Computed values

r2SCAN predicts that SnIn2Pt2PdY3 (space group Amm2) has an elastic stiffness C11 of 126 GPa, an elastic stiffness C12 of 90.7 GPa, an elastic stiffness C13 of 93.2 GPa, an elastic stiffness C22 of 174 GPa, an elastic stiffness C23 of 70.9 GPa and an elastic stiffness C33 of 168 GPa.

As measured, C4H12Cl2FeO4 (P21/c) has a volume of 10.00 Å³/atom (100 K, diffraction). r²SCAN+rVV10 predicts that C4H12Cl2FeO4 (space group P21/c) has a mean atomic volume of 9.5 Å3/atom.

r2SCAN predicts that Co4TbB4 (space group P4_2/nmc) has a (ρλ)_max (worst transport axis) of 45.9 ×10⁻¹⁶ Ω m².

r2SCAN gives PtNi4Ca2Ge3 (space group P-4m2) a Ni–Ge nearest-neighbor distance of 2.33 angstrom, a Ni–Pt nearest-neighbor distance of 2.46 angstrom and a Ca–Ni nearest-neighbor distance of 3.06 angstrom.

r2SCAN gives SrNi4Ga2 (space group I4/mcm) an unscreened Drude ħω_p of 3.31 eV, a minimum principal-axis bare plasma energy ħω_p,min of 2.67 eV, a lowest plasmon energy of 12.53 eV, a negative of the ratio of the real to the imaginary part of the permittivity at 633 nm of 0.31, a solar absorptivity of the opaque material of 41 % and a luminous transmittance T_lum for a 10 nm thin film of 33 %.

r2SCAN predicts that CoSrAs2 (space group P4/nmm) has a theoretical E_gap of 0.00 eV.

r2SCAN gives Ir3Ni3Ta2 (space group Pmmm) a real part of the dielectric constant at a wavelength of 633 nm of 15 and a dielectric loss factor ε″ at 633 nm wavelength of 42.

r2SCAN gives Gd3Ga2 (space group I4/mcm) an average volume of gadolinium atoms by Bader partitioning of 21.5 Å3 and an average volume of gallium atoms by Bader partitioning of 32.5 Å3.